DFT results

At the r2SCAN+D3(BJ) level, Bi2BrLaO4 [P4/mmm] shows a volume of 18.2 Å3/atom.

At the LDA level, In2MgS2Se2 [P1] shows a volume of 25.6 Å3/atom.

According to HSE06, La3CuGeSe7 [P63] has a volume of 25.8 Å3/atom. When it is measured, the volume is 25.46 Å³/atom (diffraction).

According to PBEsol, Pd2Si3 [P63/mmc] has a volume of 15.6 Å3/atom.

At the LDA level, GeSn2Te3 [P-3m1] shows a volume of 28.3 Å3/atom.

According to HSE06, RuV3 [Immm] has a volume of 13.0 Å3/atom.

According to GAM, Cs4HgP2 [R-3m] has a volume of 48.3 Å3/atom.

At the BEEF-vdW level, Hf3InIr6Mg2 [Immm] shows a volume of 16.8 Å3/atom.

At the HSE06 level, AuMnNNi2 [P4/mmm] shows a volume of 12.0 Å3/atom.

At the PBEsol level, Cs2CdSnCl6 [Fm-3m] shows a volume of 30.8 Å3/atom.

According to PET-OMAD-S (machine-learned potential), Cd2MgSe3 [Cmc21] has a volume of 27.5 Å3/atom.

According to GFN1-xTB (tight binding), SiC [P42/mnm] (-2% uniaxial strain along [100]) has a volume of 11.7 Å3/atom. As measured, unstrained SiC (51-layer polytype, R3m) has a volume of 10.34 Å³/atom (diffraction).

At the vdW-DF2 level, Au2MnGeSe4 [I-42m] (remark: doubtful) shows a volume of 28.5 Å3/atom.

According to r2SCAN, Rb2Cd2H4ClF [I4/mmm] has a volume of 17.8 Å3/atom.

According to PET-MAD-S 1.6 (machine-learned potential), Ag2Mg [C2/c] has a volume of 17.8 Å3/atom.

At the r2SCAN+D3(BJ)+SOC level, Cd2OS [P3m1] (P = 1 GPa) shows a volume of 19.9 Å3/atom.